First-principles data

orthorhombic LaPdCo4 (space group Cmmm, no. 65)
functional: PBEsol
remark: without LO-TO splitting
highest Γ-point phonon frequency: 297 1/cm

TaW2Mo (space group Imm2)
functional: EAM (force field)
volume per atom: 16.3 Å³/atom

orthorhombic V2Ag5Au3 (space group Amm2, no. 38)
functional: HSE06
spin polarization ratio near the Fermi energy: -11.92 %
largest on-site spin moment: 2.625 μ_B

trigonal LiIrTe2 (space group P-3m1, no. 164)
functional: LDA
calculated bandgap: 0.00 eV

trigonal AlAu2Cu9 (space group P-3m1, no. 164)
functional: r2SCAN+SOC
average DOS within approximately ±0.4 eV of the Fermi level: 0.306 states/eV per atom

orthorhombic Zr7TiN4 (space group Imm2, no. 44)
functional: PET-OMat-S (machine-learned potential)
volume per atom: 15.7 Å³/atom

tetragonal Mg2Zn3O5 (space group I-4m2, no. 119), -1% isotropic strain within the (001) plane
functional: DD-r2SCANH
calculated Eg^dir: 4.097 eV
measured: Zn0.6Mg0.4O (alloy, wurtzite, P63mc): optical gap = 4.35 eV (film, 298 K, approximate, excitonic absorption edge, barrier layers, optical transmittance)

trigonal Nb2SbAu9 (space group P-3m1, no. 164)
functional: r2SCAN
volume per atom: 18.5 Å³/atom

hexagonal Cd2MgS3 (space group P63mc, no. 186)
functional: r2SCAN
volume per atom: 24.5 Å³/atom

SrMg2CuGa (space group I4mm), on the lattice of SrMg2AuGa
functional: PBEsol
electrical resistivity at 300 K: 15.6 μΩ-cm

Ga2Al2N3As (space group Cm)
functional: HSE06
E_form: -0.52 eV/atom

monoclinic MgZn3Se2STe (space group Pm, no. 6)
functional: r2SCAN
density: 4.617 g/cm³
average nearest-neighbor distance: 2.441 Å
unit-cell edge length a: 7.074 Å
unit-cell edge length b: 4.085 Å
c-axis lattice parameter: 7.094 Å
lattice angle β of the conventional cell: 109.3 deg

trigonal BaBi2O6 (space group P-31m, no. 162)
functional: PBEsol+D3(BJ)
electron effective mass: 0.42 m₀

tetragonal Hg2GeSiAs4 (space group I-42m, no. 121), with the lattice vectors of Cd2GeSiAs4
functional: r2SCAN
average nearest-neighbor distance: 2.463 Å
average distance from the Hg site to its 4 nearest neighbors: 2.612 Å

tetragonal In3SbTe2 (space group I4/mmm, no. 139)
functional: r2SCAN
frequency of the lowest Γ-point optical mode (negative values denote imaginary frequencies): 30.43 1/cm

rhombohedral In4AlN2Sb3 (space group R3m, no. 160)
functional: HISS
volume per atom: 24.6 Å³/atom

γ-TaNO, -4.5% uniaxial deformation along [001]
functional: PBEsol
remark: without LO-TO splitting
highest Γ-point phonon frequency: 956 1/cm
measured: unstrained TaNO (P21/c): highest zone-centre phonon = 835 cm⁻¹ (powder, Raman at ambient conditions)

wurtz-kesterite Ag2ZnSiS4
functional: r2SCAN
remark: without LO-TO splitting
highest Γ-point phonon frequency: 516 1/cm

HfZrSe2Te2 (space group P-3m1), -1% biaxial strain in the (0001) plane
functional: LDA
average DOS within approximately ±0.2 eV of the Fermi level: 0.264 states/eV per atom

trigonal Ga3NAs2 (space group P3m1, no. 156), under 6 GPa
functional: HSE06
calculated bandgap: 0.00 eV

trigonal NaCaLaBr6 (space group P3, no. 143)
functional: GW (G₀W₀@r2SCAN)
calculated bandgap: 6.60 eV

half-Heusler NbFeSb, -2% isotropic strain within the (001) plane
functional: PBEsol
frequency of the lowest Γ-point optical mode (negative values denote imaginary frequencies): 200.4 1/cm
lattice thermal conductivity at 300 K, averaged over x, y and z: 30.90 W m⁻¹ K⁻¹
lattice contribution to the thermal conductivity normal to the c axis at 300 K: 31.96 W m⁻¹ K⁻¹
c-axis component of the lattice thermal conductivity tensor at 300 K: 28.78 W m⁻¹ K⁻¹
average κL at 300 K (isotopically pure): 31.21 W m⁻¹ K⁻¹
measured: unstrained NbFeSb (F-43m): thermal conductivity = 17.3 W/(m K) (polycrystal, 99% dense, 295 K, less the electrons' part, laser flash), thermal conductivity = 17 W/(m K) (polycrystal, 295 K)

orthorhombic TiNiGe (space group Pnma, no. 62), +1% uniaxial deformation along [010]
functional: r2SCAN+rVV10
calculated bandgap: 0.00 eV

Fe6AlGe (space group P4/mmm)
functional: MACE-MPA-0 (machine-learned potential)
elastic constant C44: 116.3 GPa
ν (Hill average): 0.348
polycrystalline longitudinal sound velocity: 5.677 km/s
polycrystalline transverse sound velocity: 2.744 km/s
Debye temperature from elastic wave velocities: 400.9 K

hexagonal CsAcO2 (space group P63/mmc, no. 194)
functional: DD-r2SCANH
calculated Eg^dir: 5.313 eV

rhombohedral In5B2Sb3As4 (space group R3m, no. 160)
functional: PET-OMAD-S (machine-learned potential)
elastic constant C44: 19.05 GPa
ν (Hill average): 0.342
empirically predicted hardness HV: 2.997 GPa
polycrystalline longitudinal sound velocity: 3.796 km/s
polycrystalline transverse sound velocity: 1.862 km/s
Debye temperature from elastic wave velocities: 209.8 K

orthorhombic Ag2ZnPbS2Te2 (space group Fmm2, no. 42)
functional: r2SCAN
density: 6.062 g/cm³
average nearest-neighbor distance: 2.495 Å
unit-cell edge length a: 7.759 Å
unit-cell edge length b: 8.630 Å
c-axis lattice parameter: 13.21 Å
average distance from the Pb site to its 4 nearest neighbors: 2.898 Å

tetragonal In3BN2P2 (space group P-4m2, no. 115)
functional: MACE-MPA-0 (machine-learned potential)
E_form: 0.09 eV/atom

monoclinic KRbLaYTe2S2 (space group P2/m, no. 10)
functional: r2SCAN
density: 4.094 g/cm³
average nearest-neighbor distance: 3.042 Å
unit-cell edge length a: 7.628 Å
unit-cell edge length b: 4.411 Å
c-axis lattice parameter: 8.628 Å
lattice angle β of the conventional cell: 110.2 deg

CaTaVO6 (space group Cm)
functional: MACE-MPA-0 (machine-learned potential)
max. Γ phonon freq. (computed cell): 848.8 1/cm

tetragonal CaMg2Hg2 (space group I4/mmm, no. 139)
functional: r2SCAN
density: 6.597 g/cm³
average nearest-neighbor distance: 2.945 Å
unit-cell edge length a: 4.367 Å
c-axis lattice parameter: 12.93 Å
average distance from the Hg site to its 5 nearest neighbors: 2.839 Å

monoclinic Sn2Pt2S6TeSe (space group Cm, no. 8)
functional: BEEF-vdW
volume per atom: 24.9 Å³/atom